[r²SCAN] Zr₅Sn₃S [P6₃/mcm]: density = 7.38 g/cm³, energy above competing phases = -69 meV/atom, cohesive energy = 5.54 eV/atom, states at Fermi level = 0.40 per eV per atom
[r²SCAN] Co3GeSi5 [P-3m1]: density = 5.61 g/cm³, energy above competing phases = 51 meV/atom, cohesive energy = 4.91 eV/atom, states at Fermi level = 0.34 per eV per atom
[r2SCAN+rVV10] In₃AlGeSiAs₄ [Cm]: density = 5.05 g/cm³, energy above competing phases = 48 meV/atom, cohesive energy = 3.57 eV/atom
[GGA-PBEsol] Ti3C2Cl [P-3m1]: density = 4.66 g/cm³, energy above competing phases = 100 meV/atom, states at Fermi level = 0.61 per eV per atom
[r²SCAN] tetragonal CsN₃ [I4/mcm]: density = 3.32 g/cm³, energy above competing phases = -14 meV/atom, cohesive energy = 3.95 eV/atom [experimental value: density 3.5 g/cm³ (approximate)]
[r²SCAN] bcc W: density = 19.19 g/cm³, energy above competing phases = -1 meV/atom, cohesive energy = 7.97 eV/atom, states at Fermi level = 0.38 per eV per atom [experimental value: density 19.3 g/cm³ (cubic), cohesive energy 8.83 eV per atom (with the zero-point energy taken out)]
[r²SCAN] LiSbP2S6 [R3]: density = 2.74 g/cm³, energy above competing phases = 3 meV/atom, cohesive energy = 3.38 eV/atom
[r2SCAN+rVV10] AgSbTe₂ [P-42₁m]: density = 6.55 g/cm³, energy above competing phases = 61 meV/atom, cohesive energy = 2.77 eV/atom [experimental value: AgSbTe2 (Fm-3m): density 7.12 g/cm³ (X-ray density)]
[r²SCAN] LuSc2TcC4 [Immm]: density = 7.06 g/cm³, cohesive energy = 6.65 eV/atom, states at Fermi level = 0.229 per eV per atom
[r²SCAN] GeSi₄C₅ [I-4]: density = 3.83 g/cm³, energy above competing phases = 75 meV/atom, cohesive energy = 6.23 eV/atom
[r²SCAN] WO₃ [R3c]: density = 7.13 g/cm³, energy above competing phases = 10 meV/atom, cohesive energy = 6.43 eV/atom [experimental value: WO3 (P21/c): cohesive energy 2439.8 kJ/mol (atomisation enthalpy at 298 K); WO3 (α): density 7.29 g/cm³ (theoretical (fully dense) density)]
[r2SCAN+rVV10] Hg2PoSe [Pmmn]: density = 8.83 g/cm³, energy above competing phases = 162 meV/atom, cohesive energy = 1.65 eV/atom, states at Fermi level = 0.40 per eV per atom
[r²SCAN] LaRu₂Si₂ [I4/mmm]: density = 7.38 g/cm³, energy above competing phases = -106 meV/atom, cohesive energy = 6.12 eV/atom, states at Fermi level = 0.37 per eV per atom
[r2SCAN+rVV10] KCuThS₃ [Cmcm]: density = 4.88 g/cm³, energy above competing phases = -19 meV/atom, cohesive energy = 5.12 eV/atom
[r²SCAN] TaPdPt₂ [I4/mmm]: density = 18.25 g/cm³, energy above competing phases = 5 meV/atom, cohesive energy = 6.58 eV/atom, states at Fermi level = 0.34 per eV per atom
[r2SCAN+rVV10] (NO)(PF₆) [P-1]: density = 2.85 g/cm³, energy above competing phases = -46 meV/atom, cohesive energy = 3.98 eV/atom
[r²SCAN] 6H-BaRuO3 [P63/mmc]: density = 7.07 g/cm³, energy above competing phases = -27 meV/atom, cohesive energy = 5.42 eV/atom, states at Fermi level = 0.24 per eV per atom
[r2SCAN+rVV10] CdBe4Se5 [I-4m2]: density = 4.73 g/cm³, energy above competing phases = 43 meV/atom, cohesive energy = 3.89 eV/atom
[r²SCAN] delafossite CuGaO₂: density = 6.30 g/cm³, energy above competing phases = -12 meV/atom, cohesive energy = 4.61 eV/atom [experimental value: density 6.034 g/cm³ (X-ray)]
[r2SCAN+rVV10] YAg3Te3 [P-31m]: density = 6.91 g/cm³, energy above competing phases = 16 meV/atom, cohesive energy = 3.67 eV/atom
[r2SCAN+rVV10] In5As3S3 [Pmm2]: density = 4.83 g/cm³, energy above competing phases = 55 meV/atom, cohesive energy = 3.37 eV/atom
[r2SCAN+rVV10] K₂TlAsTe₃ [P2₁3]: density = 4.88 g/cm³, energy above competing phases = 13 meV/atom, cohesive energy = 2.76 eV/atom
[r2SCAN+rVV10] MgAl₂As₂Se [Imm2]: density = 3.57 g/cm³, energy above competing phases = 77 meV/atom, cohesive energy = 3.84 eV/atom
[r2SCANh] LaAsS [Pnma]: density = 5.67 g/cm³, energy above competing phases = 8 meV/atom
[r2SCAN+rVV10] AuIn₄Te₂ [P-3m1]: density = 7.63 g/cm³, cohesive energy = 3.00 eV/atom, states at Fermi level = 0.451 per eV per atom
[r²SCAN] Ca4Al6O13 [I-43m]: density = 2.59 g/cm³, energy above competing phases = 38 meV/atom, cohesive energy = 6.19 eV/atom [experimental value: density 2.5 g/cm³ (sodalite type, single crystal, directly measured density)]
[r²SCAN] ScVCoB₆ [P2/m]: density = 4.89 g/cm³, energy above competing phases = 10 meV/atom, cohesive energy = 6.31 eV/atom, states at Fermi level = 0.32 per eV per atom
[r²SCAN] ZnGa2SiAs4 [I-42m]: density = 5.00 g/cm³, energy above competing phases = 1 meV/atom, cohesive energy = 3.28 eV/atom
[r²SCAN] W2Tc5Ge2 [Cmcm]: density = 12.69 g/cm³, energy above competing phases = 56 meV/atom, cohesive energy = 6.14 eV/atom, states at Fermi level = 0.42 per eV per atom
[r²SCAN] MgSi12C12 [P-6m2]: density = 3.18 g/cm³, energy above competing phases = 37 meV/atom, cohesive energy = 6.21 eV/atom
[r2SCAN+rVV10] InAlSb₂ [I-42d]: density = 5.05 g/cm³, energy above competing phases = -2 meV/atom, cohesive energy = 3.22 eV/atom
[r²SCAN] CuB₂P₅ [I-42m]: density = 3.50 g/cm³, energy above competing phases = 176 meV/atom, cohesive energy = 4.30 eV/atom